First-principles data

With r2SCAN+rVV10, we obtain for Ti4O7 (space group P-1) (remark: in its own antiferromagnetic order) a net magnetic moment μ of 0.00 Bohr magnetons per atom. With HSEsol, we obtain for Na2In2GeS6 (space group Cc, No. 9) a calculated smallest direct gap of 3.41 eV. In experiments on it, the band gap is 3.17 eV (powder, 298 K, UV-vis diffuse reflectance). Calculations on alpha-WB with DFT (PBEsol) yield an a-axis length of 3.120 Å and a c-axis length of 16.856 Å. As measured, it has a = 3.13, c = 16.96 Å (Bg). With vdW-DF2, we obtain for KLuW2O8 (space group C2/c) a ΔE_f of -2.89 eV/atom. With G0W0@r2SCAN, we obtain for Nd3Ga3Ge2O10S3 (space group P-62c, No. 190) (r2SCAN-optimized structure) (remark: 4f levels left out) a calculated band-gap energy of 5.32 eV. With BEEF-vdW, we obtain for tetragonal FeTe (remark: in its own antiferromagnetic order) a net magnetic moment μ of 0.00 Bohr magnetons per atom. With r2SCAN+D3, we obtain for Y3Ga5O12 garnet (remark: of the electrons alone, at long wavelengths) an optical index n of 1.96 and an optical birefringence of 0.000. Experimentally, it has a refractive index of 1.93 (single crystal, at 633 nm). Calculations on ytterbium phosphide (YbP) (space group Fm-3m, No. 225) with rev-vdW-DF2 yield an average volume per atom of 21.7 Å^3/atom. When YbP (Fm-3m) is measured, the volume is 21.39 Å³/atom (diffraction). With HISS, we obtain for pyrope garnet Mg3Al2Si3O12 (r2SCAN-optimized structure) a calculated smallest direct gap of 8.33 eV. As measured, it has a band gap of 8.7 eV (pyrope, 300 K, normal-incidence specular reflectance). With vdW-DF-cx, we obtain for yttrium chloride (YCl3) (space group C2/m, No. 12) an a-axis length of 6.819 Å, a lattice parameter b of 11.843 Å, a c-axis length of 6.506 Å and a unit-cell angle β of 110.27 degrees. Experiment gives it a = 6.92, b = 11.94, c = 6.44 Å (diffraction, on the paper's own axes). Calculations on barium magnesium fluoride (BaMgF4) (space group Cmc21, No. 36) with vdW-DF3-opt2 yield an average volume per atom of 14.6 Å^3/atom. Experiment gives it a volume of 14.53 Å³/atom (250 K, diffraction). With revPBE, we obtain for gadolinium scandium sulfide (GdScS3) (space group Pnma, No. 62) a Gd spin moment of 6.90 μB. With DFT (PBE), we obtain for H-form P4O10 (remark: it relaxed far from the starting structure) an a-axis length of 11.550 Å and a c-axis length of 14.149 Å. Measurements on it find a = 10.2, c = 13.5 Å (diffraction). With G0W0 and the Bethe-Salpeter equation, for the lowest exciton, which may be dark or indirect, we obtain for KY(TeO3)2 (space group Pnma, No. 62) (r2SCAN-optimized structure) a calculated optical gap E_opt of 4.47 eV. Calculations on thortveitite-type Mn2P2O7 with r2SCAN+U yield a Mn spin moment of 4.26 μB. Calculations on lanthanum boride (LaB6) (space group Pm-3m, No. 221) with revTPSS yield a ΔE_f of -0.59 eV/atom. When LaB6 (Pm-3m) is measured, the formation enthalpy is -400 kJ/mol (cubic hexaboride).